crystal  symmetry  case  theory  remark  result  lab value
cubic LiRh₂As  Fm3̄m  at 12 GPa  optB88-vdW  -  atomic volume 12 Å³/atom  -
Zn8S2Se3Te3  Pmm2  -  PBE  -  formation energy from the elements -0.3 eV/atom  -
orthorhombic GaAl₂As₃  Imm2  at 4.5 GPa  PBEsol  without LO-TO splitting  ω_max(Γ) 381 cm⁻¹  -
cubic NbWCo₄  F4̄3m  -1.5% uniaxial strain along [001]  MACE-MPA-0 (machine-learned potential)  -  E(ε) − E(0) 1.931 meV per atom; uniaxial stress (tension positive) -3.338 GPa  -
wurtzite InN  -  -  PBE  -  atomic volume 16 Å³/atom  volume = 15.39 Å³/atom (diffraction)
tetragonal MgSnS₂  P4/nmm  at 6 GPa  optB88-vdW  -  electron effective mass 0.38 m₀  -
tetragonal BaZrIn₆  P4/mmm  -  PBEsol  -  cell parameter a 4.656 Å; lattice parameter c 9.336 Å; ρ 7.527 g/cc; avg. NN distance rNN 3.194 Å  -
HfSeTe  -  sheet  PW91  -  N(E) within ~0.2 eV of EF 0.233 states/eV per atom  -
orthorhombic HgBe₃S₂Se₂  Pmm2  +2% biaxial strain in the (010) plane  PBEsol  doubtful  reciprocal of the direction-averaged inverse hole effective mass 0.643 m₀  -
orthorhombic Ta₃Al₅  Pmmm  +2% biaxial strain in the (001) plane, other dimensions held  PET-OMat-S (machine-learned potential)  -  E(ε) − E(0) 11.55 meV per atom; avg. in-plane stress (+ = tension) 5.482 GPa  -
monoclinic CdMnSSe  Cm  +3.6% shear strain between [010] and [001]  HSEsol  -  largest local magnetic moment (spin contribution) 4.400 Bohr magnetons  -
hexagonal ZnS  P6₃/mmc  -  PBE  -  atomic volume 17 Å³/atom  ZnS (8-layer polytype, P63mc): volume = 19.71 Å³/atom (diffraction)
trigonal Te  P3₂21  +1.6% biaxial strain in the (0001) plane, other dimensions held  LDA  -  theoretical band gap 0.2 eV  unstrained Te (P3121): band gap = 0.33 eV
rhombohedral TaSiC₂  R3m  -  r2SCAN  doubtful: it includes the strain energy of another functional's geometry  formation energy from the elements 0.0 eV/atom  -
Al4PSb3  Pmm2  -1% biaxial strain in the (001) plane  PET-OMat-S (machine-learned potential)  -  atomic volume 27 Å³/atom  -
tetragonal YCo₂Ge₂  I4/mmm  -  RPBE  -  atomic volume 16 Å³/atom  -
hexagonal Cu₅Al₃  P6̄m2  -  SevenNet-l3i5 (machine-learned potential)  -  softest optical mode frequency at q = 0 (negative if unstable) -72.27 cm⁻¹  -
rhombohedral W₆Mo  R3̄  +4.5% biaxial strain in the (0001) plane, other dimensions held  PBE  doubtful  N(E) within ~0.2 eV of EF 0.470 states/eV per atom  -
Ag2Se  I4/mmm  -  PBEsol  -  softest optical mode frequency at q = 0 (negative if unstable) 70.63 cm⁻¹  -
hexagonal TaNbW₂S₈  P6̄m2  -  GFN1-xTB (tight binding)  -  compression modulus 59 GPa  -
Ga4PAsSb2  Cm  -0.8% biaxial strain in the (001) plane  HSE06  -  theoretical Eg^dir 1.065 eV  -
cubic Mg₄SnSiO₈  F4̄3m  -0.8% biaxial strain in the (001) plane  SevenNet-0 (machine-learned potential)  -  E(ε) − E(0) 0.949 meV per atom; avg. in-plane stress (+ = tension) -1.805 GPa  -
α-WSnO₄  -  -  PBEsol  -  reciprocal of the direction-averaged inverse hole effective mass 1.479 m₀  -
HfO2  P42/nmc  +1.6% uniaxial strain along [100]  LDA  -  atomic volume 11 Å³/atom  unstrained HfO2 (P21/c): volume = 11.53 Å³/atom (diffraction)
trigonal Ba₃P₆N₈O₆  P3̄  +3% shear strain between [1-100] and [11-20]  PBEsol  -  E(ε) − E(0) 2.744 meV per atom; τ_shear 2.261 GPa  -
rocksalt VC  -  +2% biaxial strain in the (001) plane, other dimensions held  SCAN  -  N(E) within ~0.2 eV of EF 0.574 states/eV per atom; mean Fermi velocity ⟨vF⟩ 4.672 10⁵ m/s; E(ε) − E(0) 18.46 meV per atom; avg. in-plane stress (+ = tension) 14.94 GPa  -
trigonal ScBiIn₂O₆  P3̄m1  -  PBEsol  -  theoretical band gap 1.2 eV  -
trigonal CaAgGaSb₂  P3m1  -1% biaxial strain in the (10-10) plane  PBEsol  -  atomic volume 26 Å³/atom  -
rocksalt AgCl  Fm3̄m  +1% biaxial strain in the (001) plane  PBE  -  low-frequency dielectric constant 17  unstrained AgCl (Fm-3m): static permittivity = 11.2 (298 K)
monoclinic Pd₃Ni₅Si₈  Pm  -1.5% biaxial strain in the (010) plane  MACE-MPA-0 (machine-learned potential)  -  atomic volume 13 Å³/atom  -
L12 Ni₃Fe  -  -  PBEsol  -  N(E) within ~0.2 eV of EF 0.757 states/eV per atom; spin polarisation near the Fermi level -58.88 %; largest local magnetic moment (spin contribution) 2.828 Bohr magnetons  ordered moment = 3.1 μB (single crystal, for Fe, 300 K, atomically ordered, neutron scattering)
cubic GeHfO₃  Pm3̄m  on the lattice of GeTiO3  SevenNet-0 (machine-learned potential)  without LO-TO splitting  ω_max(Γ) 891 cm⁻¹  -